{"formula": "tetragonal terbium tetraboride", "sg": "P4/mbm, No. 127", "xc": "DFT (PBEsol)", "elastic constant C33 [GPa]": 452, "elastic constant C44 [GPa]": 118, "elastic constant C66 [GPa]": 134}
{"formula": "cubic yttrium hexaboride", "sg": "Pm-3m, No. 221", "experiment": "Debye temperature 706 K (CaB6-type cubic, single crystal, calorimetric, low-temperature specific heat)", "xc": "optB86b-vdW", "longitudinal acoustic velocity (vL) [km/s]": 8.53, "shear wave velocity [km/s]": 4.51, "TD [K]": 626}
{"formula": "zinc aluminate spinel", "sg": "Fd-3m, No. 227", "xc": "revPBE+D3", "remark": "the highest polar mode's", "Γ-point TO mode frequency [1/cm]": 648}
{"formula": "Zn2Te3O8", "sg": "C2/c", "experiment": "formation enthalpy -1722 kJ/mol (powder, 298.15 K, acid-solution calorimetry in 5 N HCl)", "xc": "B3LYP", "remark": "it relaxed far from the starting structure", "formation energy per atom [eV atom⁻¹]": -1.20}